[AM05] S in No. 221, +1.5% uniaxial strain along [111], other dimensions held: density of electronic states g(E) within roughly 0.2 eV on either side of the Fermi level = 0.453 states/eV per atom, average electron speed at the Fermi level = 14.99 10⁵ m/s
[DFT-PBE] Sc3InO6 in No. 8: average volume per atom = 13.7 Å³/atom
[PBEsol+D3(BJ)] Al5InN6 in No. 8: hole eff. mass (directional harmonic avg.) = 0.846 m₀
[DFT-PBEsol] TiBaPCl in No. 160: average electron speed at the Fermi level = 1.602 10⁵ m/s
[DFT-PBE] ordered Mg0.5Zn0.5Se in No. 156, -0.8% biaxial strain in the (0001) plane: strain-induced change in total energy = 1.061 meV atom⁻¹, average in-plane normal stress (+ tensile, − compressive) = -0.769 GPa
[MS2] Bi2CoHf6 in No. 189, +3% biaxial strain in the (0001) plane: density of electronic states g(E) within roughly 0.2 eV on either side of the Fermi level = 0.663 states/eV per atom
[PBE+D3(BJ)] ordered Ga0.625Al0.375Se in No. 156: hole eff. mass (directional harmonic avg.) = 0.312 m₀
[vdW-DF2] Cu4Nb2TiTa in No. 99, at 16 GPa: calculated bandgap energy = 0.00 eV
[B3LYP] Hf2SnSiO8 in I-4m2: calculated bandgap energy = 5.62 eV
[DFT (LDA)] CuScF2Br2 in P4mm (remark: doubtful: it includes the strain energy of another functional's geometry): formation energy per atom = -2.30 eV per atom
[revPBE] MnTe2 in No. 205: density of electronic states g(E) within roughly 0.4 eV on either side of the Fermi level = 0.760 states/eV per atom, spin polarisation of the electronic states near the Fermi level = -71.50 %, highest spin moment of any atom = 1.200 μB; vs observed: ordered moment = 4.28 μB (for Mn, at 4 K)
[DFT (r2SCAN)] Al2GaInN4 in No. 187, at 4 GPa: volumetric change = -2.165 %
[DFT-PBEsol] W2Ta4HfC7 in No. 160, +0.75% biaxial strain in the (0001) plane: density of electronic states g(E) within roughly 0.4 eV on either side of the Fermi level = 0.338 states/eV per atom, strain-induced change in total energy = 2.088 meV atom⁻¹, average in-plane normal stress (+ tensile, − compressive) = 4.372 GPa
[LAK] Ge2SSe, sheet (remark: doubtful): E_vac − E_CBM = 2.93 eV
[PET-OMat-S (machine-learned potential)] Pt2Co3Mn3 in No. 115: frequency of the lowest Γ-point optical mode (negative values denote imaginary frequencies) = 88.79 cm-1
[DFT-PBEsol] Cr4FeCoS8 in No. 216 (remark: not the ground state; doubtful): average volume per atom = 15.9 Å³/atom